Task: estimate the r²SCANh result for cubic praseodymium hexaboride in Pm-3m, cubic.
Answer: formation energy -0.56 eV/atom

As measured, NaNbO3 (Pbcm) has a formation enthalpy of -1299 kJ/mol (orthorhombic perovskite, powder, 298 K, oxide melt solution calorimetry with thermochemical cycle).
Task: estimate the r²SCAN+D4 result for P-phase sodium metaniobate.
Answer: formation energy -2.78 eV/atom

Task: estimate the r²SCANh result for tetragonal Cs2Ag2TiS4 in P4_2/mcm, tetragonal.
Answer: formation energy -1.23 eV/atom

Experiment gives BaF2 (Fm-3m) a formation enthalpy of -1207.1 kJ/mol (298 K).
Task: estimate the RPBE result for cubic barium difluoride.
Answer: formation energy -3.79 eV/atom